DFT results

Within r2SCAN, the (11-20) surface of CaHf3Pt3CuSn3Sb in R3m is found to have a surface energy γ of 1.6 J m⁻².
AgIn5Te8 in P-42m, No. 111 was studied in r2SCAN+rVV10, where its mass per unit volume equals 5.76 g/cm3, its energy relative to the most stable decomposition products equals -4 meV per atom and its cohesion energy equals 2.98 eV per atom.
Sr2PdO3 in Immm, No. 71 was studied in HSE06 with spin-orbit coupling where it matters, at 300 K, where its HSE06 electron DOS mass equals 2.11 m₀.
Within r2SCAN+U, Na2CuTiO4 in P-1, No. 2 (remark: without LO-TO splitting) is found to have a highest phonon wavenumber at q = 0 (without LO–TO splitting) of 660 cm⁻¹.
In the lab, SnO (tP4, P4/nmm) shows a static permittivity of 9.72. Within r2SCAN, SnO in P6_3mc, No. 186 is found to have an ε(0) of 11.
When GeS (Pnma) is measured, the band gap is 1.59 eV (single crystal, room-temperature absorption). GeS in R-3m, No. 166 was studied in HSE06, where its calculated band-gap energy equals 0.4 eV.
In the lab, VO2 (P21/c) shows a thermal conductivity of 3.5 W/(m K) (polycrystal, 99% dense, 295 K, laser flash). VO2(M1) in P21/c (temperature: 300) was studied in Boltzmann equation in PET-OMat, on a structure that the potential relaxed and DFT didn't (remark: without scattering by spins), where its Tr(κL)/3 at 300 K (BTE, ML interatomic potential) equals 14.11 W/(m·K), its κL along the highest-κL direction (BTE, MLIP, 300 K) equals 16.42 W/(m·K), its lattice contribution to the thermal conductivity at 300 K, minimized over direction (Boltzmann equation, ML interatomic potential) equals 12.95 W/(m·K), its lattice thermal conductivity anisotropy ratio κ_max/κ_min at 300 K (BTE, machine-learned potential) equals 1.27, its κL,avg (300 K, isotopically pure, BTE, MLIP) equals 14.14 W/(m·K) and its a-axis lattice thermal conductivity at 300 K (BTE, machine-learned potential) equals 12.95 W/(m·K).
The (01-12) surface of ZnBeSiO4 in R3 was studied in r2SCAN, where its surface energy γ equals 1.5 J m⁻².
Within r2SCAN, Mg3H4O in P3m1, No. 156 is found to have an E_f of -0.9 eV per atom.
PrCuO2 in R-3m was studied in r2SCAN+rVV10, where its shear modulus of elasticity equals 26 GPa and its elastic modulus equals 73 GPa.
Ca3Al2Si2Te2 in R-3m (temperature: 300) was studied in Boltzmann equation in PET-MAD, on a structure that the potential relaxed and DFT didn't, where its ratio of coherences' conductivity κC to total lattice thermal conductivity at 300 K (Boltzmann equation, machine-learned force field) equals 2.75 %, its MLIP-BTE ratio of four-phonon to total scattering for heat-conducting modes at T = 300 K equals 7.6 %, its Λ50 at 300 K (phonon BTE, MLIP) equals 30.7 nm, its a-axis lattice thermal conductivity at 300 K (BTE, machine-learned potential) equals 4.94 W/(m·K), its bb component of the lattice thermal conductivity tensor at 300 K (BTE with MLIP force constants) equals 4.94 W/(m·K) and its phonon thermal conductivity along the c axis at 300 K from the BTE with an ML potential equals 3.38 W/(m·K).
Within r2SCAN, NdCd4 in Imma, No. 74 is found to have an atomic volume of 24 Å3/atom.
Within r2SCAN, Pd4O2BrCl3 in Imm2 is found to have an atomic volume of 20 Å3/atom.
the CaTiN2 (110) surface in I-42d, No. 122 was studied in r2SCAN, where its IP equals 4.0 eV.
Sr4TlPb3 in Im-3m, No. 229 was studied in r2SCAN, where its shear modulus of elasticity equals 9 GPa and its elastic modulus equals 26 GPa.
Within r2SCAN+U, FeRh15O24 in R3, No. 146 is found to have an atomic volume of 11 Å3/atom.
Within r2SCAN, Be2Al2CSeS2 in P-4m2, No. 115 is found to have an E_f of -0.9 eV per atom.
As measured, BeCl2 (phase not stated) has a formation enthalpy of -490.4 kJ/mol, or -1.694 eV/atom (298.15 K). BeCl2 in I-42d, No. 122 was studied in r2SCAN+rVV10, where its E_f equals -1.7 eV per atom.
The (112) surface of InPb2Bi in P4/mmm was studied in r2SCAN+rVV10, where its surface energy γ equals 0.5 J m⁻².
Within HSE06, CdInGaSnO6 in R3 is found to have an atomic volume of 12 Å3/atom.
Within r2SCAN, CdGaAsS in Pmm2, No. 25 is found to have a shear modulus of elasticity of 29 GPa and an elastic modulus of 75 GPa.
KNa8V3O3S9 in P2_1, No. 4 was studied in PBEsol, where its mass per unit volume equals 2.29 g/cm3 and its energy relative to the most stable decomposition products equals 7 meV per atom.
Hf2TiGeO8 in I-4, No. 82 was studied in r2SCAN, where its electronic part of the relative permittivity (εel) equals 4.86, its frequency of the softest optical mode at the Brillouin-zone center equals 132 cm⁻¹, its maximum zone-center phonon frequency with LO-TO splitting equals 832 cm⁻¹ and its average frequency ω_avg of the polar lattice vibrations equals 207 cm⁻¹.
The (111) surface of TaIrAl in Cmcm was studied in r2SCAN, where its surface energy γ equals 2.4 J m⁻².
Within r2SCAN, Mg3Ti4N7 in C2/m, No. 12 is found to have a magnetic moment of 0.0 Bohr magnetons per atom.
Within r2SCAN, Lu3B3N in P-3m1, No. 164 is found to have a magnetic moment of 0.0 Bohr magnetons per atom.
Within r2SCAN+rVV10, (BF3)(PF3) in P213 is found to have a magnetic moment of 0.0 Bohr magnetons per atom.
Within PBEsol+DMFT at 600 K with no U on the anions, paramagnetic, at long wavelengths, LiFePtO4 in Imma, No. 74 (double counting: following, bands: pbesol, kelvin: 600, wavelength: 633) is found to have a long-wavelength index of refraction from dynamical mean-field theory of 2.32.
Within r2SCAN, ZrBeGe in P63/mmc is found to have an atomic volume of 15 Å3/atom.
Pd5SnGe2 in I4/mcm, No. 140 was studied in PBEsol, where its shear modulus of elasticity equals 40 GPa and its elastic modulus equals 111 GPa.
Within r2SCAN's bands fitted to HSE06's (with spin-orbit coupling), perovskite NaSbO3 in Pnma (temperature: 300, bands: hse06, carriers: electrons, doping: 19) is found to have an electronic band gap used (HSE06 hybrid functional, spin-orbit effects included) of 3.03 eV.
SnBi6Sb2Se in C2, No. 5 was studied in r2SCAN+rVV10 (remark: only rough, in a semimetal), where its principal plasma energy ratio ħω_p,mid/ħω_p,max equals 0.79.